MgHgZn2S4 (space group Cm) by SevenNet-l3i5 (machine-learned potential) => shear modulus (Hill average) 20.97 GPa, Young's modulus (Hill average) 56.17 GPa, highest zone-centre vibration of the computed cell 344.4 cm⁻¹, Poisson's ratio (Hill average) 0.340, longitudinal speed of sound in a polycrystal 4.402 km/s, transverse speed of sound in a polycrystal 2.169 km/s
GeSSe (space group P21/c) by HSE06+D3 => mean spacing of the layers 6.382 Å
C3 Nb2 Y2 (space group C2/m), (110) surface plane, 9.7 Å thin film by r²SCAN+D3(BJ) => surface energy 2.4 J/m2
Ag1 Ga1 Sc1 (space group P6_3/mmc), (11-20) surface plane, 4.4 Å thin film by HSE06 => computed band gap 0.0 eV
SrSnS2 (space group P21/m), (010) surface, 6.2 Å film by r2SCAN => computed smallest direct gap 0.922 eV
kotulskite (PdTe), (10-10) surface plane, 3.6 Å thin film by SOGGA => computed band gap 0.0 eV [measured: bulk PdTe (P63/mmc): band gap 0 eV (a metal, no gap)]
marcasite-type OsTe2, (100) surface plane, 10.5 Å thin film by HISS => work function 4.7 eV
Hf2 N4 Nb1 Zr1 (space group P-6m2), (11-20) surface plane, 7.7 Å thin film by r2SCAN => work function 4.1 eV
TaTe2H (space group R3m), neutral Te vacancy (site 1 of 2), 28-atom cell by r²SCAN+D3(BJ) => mean outward shift of the defect site's first shell of neighbours -0.318 Å, largest shift of a host atom 1.557 Å
Br4 Hg1 Pb2 (space group C2/m), (001) surface plane, 14.4 Å thin film by PBEsol => electron affinity 4.3 eV
Al1 F5 Mn1 (space group Cmcm), Cu-for-Mn substitution, 1 out of 6 by PBEsol => net spin moment of the cell 24 μB, largest spin moment on one atom 4.214 μB
Mg1 Pb3 S4 (space group C2/m), neutral missing Pb atom (site 3 of 3), 48-atom simulation cell, with respect to the elemental phases by PBEsol => formation energy 2.0 eV
O5 Sc2 V1 (space group I-4), In-for-vanadium substitution (4-fold site), 1 out of 5 by r²SCAN+rVV10 => computed widest gap near the Fermi level 1.573 eV, computed gap between filled and empty levels 0.000 eV
Al2 In1 N7 Sc4 (space group Cm), neutral antisite In on the Sc sublattice (site 1 of 4), 42-atom simulation cell, with respect to the elemental phases by optB88-vdW (remark: doubtful: it includes the strain energy of another functional's geometry) => formation energy 5.0 eV
Cu1 Pt2 Zn1 (space group I4/mmm) by HSE06 => computed band gap 0.0 eV
Mg1 Pt1 Sn1 (space group P-62m) by r2SCAN => formation energy -0.6 eV/atom
Ag7Cu2 (space group P-1), (100) surface, 19.2 Å film by r2SCAN (remark: doubtful: a label or description may not fit the structure that was computed) => surface energy 1.2 J/m2
Ba4 La1 O12 Sn3 (space group Im-3m), neutral interstitial Ar atom, 40-site supercell by BEEF-vdW => density of states within about 0.4 eV of the Fermi level 0.553 states/eV per atom
O6 Pb1 Ra1 Te1 (space group P312), (11-20) surface plane, 8.3 Å thin film by PBEsol => electron affinity 5.5 eV
Cr1 N5 Ti2 Zr2 (space group I4/mmm), neutral missing Cr atom, 50-site supercell by r²SCAN+rVV10 => density of states within about 0.4 eV of the Fermi level 0.325 states/eV per atom, spin polarisation near the Fermi level -1.68 %, net spin moment of the cell 10.74 μB, largest spin moment on one atom 2.409 μB
C2 Ga2 Nb3 V1 (space group P3m1), (11-20) surface plane, 6.1 Å thin film by HSE06 (remark: doubtful: it includes the strain energy of another functional's geometry) => surface energy 2.6 J/m2
Ir3 Nb1 (space group Pm-3m), Re-for-Nb substitution, 1 out of 8 by r²SCAN+SOC => density of states within about 0.4 eV of the Fermi level 0.442 states/eV per atom
Al2 As4 In5 N3 (space group R3m), Mg-for-In substitution (site 5 of 5), 1 out of 15 by r2SCAN => density of states within about 0.4 eV of the Fermi level 0.089 states/eV per atom
Mo1 N4 Ti4 (space group I4/m), (101) surface plane, 10.7 Å thin film by r2SCAN => mean distance to the nearest neighbour 2.006 Å, distance between the film's outermost nuclei 9.561 Å, shortest distance between two atoms 1.881 Å